BaSbO3 in R-3, No. 148, -2.25% biaxial strain in the (11-20) plane, other dimensions held / PBEsol (remark: without LO-TO splitting) / highest zone-center phonon 599 cm-1 [experiment: unstrained BaSbO3 (breathing-distorted cubic perovskite, Fm-3m): highest zone-centre phonon = 672 cm⁻¹ (powder, Raman scattering)]
LuYInGa in P4mm, No. 99 / PBEsol (remark: without LO-TO splitting) / highest zone-center phonon 153 cm-1
W2RuCu in Cmmm, No. 65 / PET-OMAD-S (machine-learned potential) (remark: without LO-TO splitting) / highest zone-center phonon 232 cm-1
Sc2RuPd in P4/mmm, No. 123 / HSE06 (remark: without LO-TO splitting) / highest zone-center phonon 337 cm-1
Cu2HgSnTe4 in I-42m, +2.25% biaxial strain in the (001) plane, other dimensions held / PET-MAD-S 1.6 (machine-learned potential) (remark: without LO-TO splitting) / highest zone-center phonon 171 cm-1
rutile tin dioxide, -3% uniaxial strain along [001], other dimensions held / r2SCAN (remark: without LO-TO splitting) / highest zone-center phonon 800 cm-1 [experiment: unstrained SnO2 (rutile, P42/mnm): highest zone-centre phonon = 776 cm⁻¹ (B2g Raman)]
cinnabar-type mercury selenide in P3221, No. 154, +3% biaxial strain in the (11-20) plane / r2SCAN+D3(BJ) (remark: without LO-TO splitting) / highest zone-center phonon 226 cm-1 [experiment: unstrained HgSe (F-43m): highest zone-centre phonon = 133 cm⁻¹ (90 K, Raman scattering)]
HgPtCl6 in C2/m, No. 12, +1.5% uniaxial strain along [001] / r2SCAN+D3(BJ) (remark: without LO-TO splitting) / highest zone-center phonon 336 cm-1
RhGa in Pm-3m, No. 221, on the lattice of CoGa / HISS (remark: without LO-TO splitting) / highest zone-center phonon 294 cm-1
PtPd2 in Cmcm, -4.5% uniaxial strain along [001] / r2SCAN (remark: without LO-TO splitting) / highest zone-center phonon 217 cm-1
tetragonal Mn3Ga, -1% uniaxial strain along [001] / PET-OMat-S (machine-learned potential) (remark: without LO-TO splitting) / highest zone-center phonon 277 cm-1
Cs3Au3P2 in R-3m, +2.25% uniaxial strain along [11-20] / PBEsol (remark: without LO-TO splitting) / highest zone-center phonon 317 cm-1
GaAlBP3 in P3m1, No. 156, at 4 GPa / r2SCAN (remark: without LO-TO splitting) / highest zone-center phonon 731 cm-1
Pb4SeTe3 in Cmmm, No. 65 / LDA (remark: without LO-TO splitting) / highest zone-center phonon 118 cm-1
NaCdPO4 (sodium cadmium phosphate) in I-4, No. 82, -1.5% biaxial strain in the (100) plane / r2SCAN (remark: without LO-TO splitting) / highest zone-center phonon 1026 cm-1
In3GaAlP5 in R3m, No. 160 / PET-OMAD-S (machine-learned potential) (remark: without LO-TO splitting) / highest zone-center phonon 430 cm-1
AlVO4 (aluminium vanadate) in Cmcm, No. 63 / PET-MAD-S 1.6 (machine-learned potential) (remark: without LO-TO splitting) / highest zone-center phonon 983 cm-1
C2Cl4S2 in P21/c, No. 14, at 1.5 GPa / rVV10 (remark: without LO-TO splitting) / highest zone-center phonon 791 cm-1
Ca2ZnNi2 in Immm, No. 71 / HSE06 (remark: without LO-TO splitting) / highest zone-center phonon 209 cm-1
La2PdCuGe2 in P-6m2, No. 187, +2.4% uniaxial strain along [1-100], other dimensions held / PBEsol (remark: without LO-TO splitting) / highest zone-center phonon 218 cm-1
PtAl4 in I4/mmm, No. 139 / PBEsol (remark: without LO-TO splitting) / highest zone-center phonon 331 cm-1
RhZnCu4 in F-43m, No. 216 / PBEsol (remark: without LO-TO splitting) / highest zone-center phonon 404 cm-1
Zr3C2 in P-3m1, No. 164 / r2SCAN (remark: without LO-TO splitting) / highest zone-center phonon 562 cm-1
Cu2ZnCdV2O8 in C2/m, No. 12 / PBEsol (remark: without LO-TO splitting) / highest zone-center phonon 821 cm-1
RuRh2Ag in P3m1, No. 156, on the lattice of RuCo2Ag / PBEsol (remark: without LO-TO splitting) / highest zone-center phonon 325 cm-1
Sr2P2O2S3 in C2/m, No. 12 / PBEsol (remark: without LO-TO splitting) / highest zone-center phonon 894 cm-1
RbCdAsBr3Cl3 in P1, No. 1, on the lattice of RbCdSbBr3Cl3 / PET-OMAD-S (machine-learned potential) (remark: without LO-TO splitting) / highest zone-center phonon 223 cm-1
NiSi2P3 in Imm2, No. 44, +3% uniaxial strain along [100] / MACE-MPA-0 (machine-learned potential) (remark: without LO-TO splitting) / highest zone-center phonon 381 cm-1
IrGe2 in Pnnm, No. 58 / HSE06 (remark: without LO-TO splitting) / highest zone-center phonon 279 cm-1
ZnCd2S3 in P-3m1, No. 164 / r2SCAN+D3(BJ)-ATM (remark: without LO-TO splitting) / highest zone-center phonon 295 cm-1
W2Mo3 in I4/mmm, No. 139 / SevenNet-0 (machine-learned potential) (remark: without LO-TO splitting) / highest zone-center phonon 187 cm-1
Cu4Sn in I4/m, No. 87, +1.6% biaxial strain in the (001) plane, other dimensions held / HSE06 (remark: without LO-TO splitting) / highest zone-center phonon 177 cm-1